First-principles data

With GGA-PBE, we obtain for zircon-type ScPO<sub>4</sub> (-1% biaxial strain in the (001) plane) a volume of 11 Å^3/atom. In the lab, unstrained ScPO4 (I41/amd) shows a volume of 10.50 Å³/atom (diffraction).

Calculations on orthorhombic RbLiTa<sub>2</sub>O<sub>6</sub> (Amm2) with revPBE yield a m<sub>h</sub>* (harmonic average over directions) of 1.614 m_e.

Calculations on monoclinic HfGeSi<sub>2</sub>O<sub>8</sub> (C2) with SevenNet-l3i5+D3(BJ) (machine-learned potential) (remark: without LO-TO splitting) yield a top zone-centre optical mode of 1048 cm^-1.

With GGA-PBE, we obtain for α-Ga (+1% biaxial strain in the (100) plane) (remark: doubtful: the k-mesh, or the interpolation on it, may be too coarse) a volume of 21 Å^3/atom. In the lab, unstrained Ga (Cmce) shows a volume of 19.47 Å³/atom (diffraction).

Calculations on orthorhombic Li<sub>2</sub>AgSb (Cmcm) (+1.6% biaxial strain in the (001) plane) with GGA-PBE yield a cell length a of 8.222 Å, a b-axis length of 7.506 Å, a c-axis length of 5.502 Å, a ρ of 4.764 g/cm³, an average nearest-neighbor distance of 2.811 Å and a distance from antimony to the closest atom in its first coordination shell of 2.744 Å.

Calculations on monoclinic In<sub>2</sub>Ga<sub>3</sub>AlN<sub>6</sub> (Cm) with SevenNet-l3i5 (machine-learned potential) yield a lowest optical phonon frequency at Γ (imaginary shown as negative) of 91.61 cm^-1.

Calculations on hexagonal ZrSiC<sub>2</sub> (P6<sub>3</sub>mc) (-2.25% uniaxial strain along [0001]) with r²SCAN yield a volume of 13 Å^3/atom.

Calculations on a 2D form of GeSb<sub>2</sub>Se<sub>4</sub> (+2% uniaxial strain in its plane, at right angles to a shortest lattice vector) with r²SCAN (remark: doubtful) yield an ionisation energy of 5.0 eV.

With HSE06@PBE, we obtain for trigonal GeBi<sub>2</sub>Sb<sub>2</sub>Te<sub>7</sub> (P-3m1) (+3% biaxial strain in the (0001) plane) (remark: doubtful: the step to a band edge, which was taken from another method's bands, may not hold here) a calculated E<sub>g</sub> of 0.3 eV.

With GGA-PBEsol, we obtain for tetragonal InGeSbTe<sub>4</sub> (I-4m2) (at 4 GPa) a volume of 28 Å^3/atom.

With PBE+D3(BJ)+U, we obtain for tetragonal RbZn<sub>2</sub>AsS (I-4m2) a m<sub>h</sub>* (harmonic average over directions) of 0.177 m_e.

Calculations on rhombohedral Hf<sub>4</sub>CrCN<sub>4</sub> (R3m) (on the lattice of Hf4TiCN4) with GGA-PBEsol yield a DOS near E<sub>F</sub> (about ±0.2 eV) of 0.263 states/eV per atom, a spin polarization near the Fermi level of -10.84 % and a max. atomic spin moment m<sub>s</sub> of 2.227 Bohr magnetons.

Calculations on monoclinic Ag<sub>2</sub>CO<sub>3</sub> (P2<sub>1</sub>/m) with GW (G0W0@PBEsol) yield a calculated E<sub>g</sub> of 1.8 eV. Measurements on it find a band gap of 2.5 eV (monoclinic).

Calculations on monoclinic ScTaPb<sub>2</sub>Ge<sub>2</sub> (C2) (+4.5% biaxial strain in the (100) plane) with GGA-PBEsol yield a calculated E<sub>g</sub> of 0.0 eV.

With GGA-PBEsol, we obtain for PdCu2AuSn2 (I4mm) a DOS near E<sub>F</sub> (about ±0.2 eV) of 0.292 states/eV per atom.

Calculations on rhombohedral MgMnO<sub>3</sub> (R-3) with GGA-PBEsol yield a cell length a of 4.927 Å, a c-axis length of 13.67 Å, a ρ of 4.410 g/cm³ and an average nearest-neighbor distance of 1.908 Å. Experimentally, it has a = 4.945, c = 13.73 Å (trigonal).

With GGA-PBEsol, we obtain for orthorhombic AgLiS (Pnma) a m<sub>h</sub>* (harmonic average over directions) of 1.188 m_e.

With GGA-PBE, we obtain for cubic perovskite SrFeO<sub>3</sub> (Pm-3m) (spins ferromagnetic) a cell length a of 3.850 Å, a ρ of 5.573 g/cm³ and an average nearest-neighbor distance of 2.084 Å. In the lab, SrFeO3 (perovskite, Pm-3m) shows a = 3.87 Å and a density of 5.488 g/cm³ (from unit-cell volume).

Calculations on a 2D form of GeSb<sub>2</sub>Te<sub>4</sub> (+1% uniaxial strain along a shortest lattice vector) with PBEsol+SOC yield an EA of 4.5 eV.

With GGA-PBEsol, we obtain for Pb4SnSe5 (R-3m) (+1% biaxial strain in the (0001) plane, other dimensions held) an average nearest-neighbor distance of 3.049 Å, a distance from selenium to the closest atom in its first coordination shell of 3.010 Å and a maximum first-shell bond length around selenium of 3.073 Å.

Calculations on ReMo3S8 (P-6m2, #187) (biaxially strained by -2.4% in the (0001) plane) with r²SCAN+D3(BJ) yield a calculated E<sub>g</sub> of 0.0 eV.

Calculations on rhombohedral Ga<sub>4</sub>Br<sub>7</sub> (R-3m) (+1.5% biaxial strain in the (0001) plane) with r²SCAN yield a m<sub>e</sub>* of 0.62 m_e.

With PBE+D3(BJ), we obtain for trigonal Hf<sub>2</sub>TaS<sub>3</sub>Se<sub>3</sub> (P3m1) a formation energy per atom of -1.3 eV atom⁻¹.

With GGA-PBE, we obtain for CaCdF4 (P4/mmm) a formation energy per atom of -3.1 eV atom⁻¹.

With Tersoff (force field), we obtain for GeSi2 (Imma) a lowest optical phonon frequency at Γ (imaginary shown as negative) of 159.7 cm^-1.

Calculations on L12 Pt<sub>3</sub>Ga with BLYP yield a bulk elastic modulus of 171 GPa.

Calculations on monoclinic YLuSi<sub>2</sub>O<sub>7</sub> (C2) with GGA-PBEsol yield a m<sub>h</sub>* (harmonic average over directions) of 2.598 m_e.

Calculations on tetragonal ordered Ge<sub>0.5</sub>Si<sub>0.5</sub>O<sub>2</sub> (P-42<sub>1</sub>m) (+1.5% uniaxial strain along [001], other dimensions held) with GGA-PBEsol yield a calculated direct band gap of 2.688 eV.

Calculations on hexagonal H<sub>4</sub>NF (P6<sub>3</sub>mc) with GGA-PBEsol yield a m<sub>e</sub>* of 0.55 m_e.

With rSCAN, we obtain for hexagonal Mn<sub>2</sub>CoPd (P-6m2) (remark: not the ground state) a DOS near E<sub>F</sub> (about ±0.2 eV) of 0.346 states/eV per atom, an average v<sub>F</sub> of 6.131 10⁵ m/s, a spin polarization near the Fermi level of -9.74 % and a max. atomic spin moment m<sub>s</sub> of 3.801 Bohr magnetons.

With HSE06, we obtain for a sheet of Sn3S2Se4 a calculated direct band gap of 2.090 eV.

Calculations on orthorhombic IrFeCTe (Pmn2<sub>1</sub>) with GGA-PBE yield a magnetization M of 0.0 Bohr magnetons per atom.